| Compound | System | experiment | Method | Volume [Å³/atom] |
|---|---|---|---|---|
| alpha-CsCl | pressurized to 4.5 GPa | CsCl (Pm-3m) at ambient pressure: volume = 34.84 Å³/atom (diffraction) | r²SCAN | 30.1 |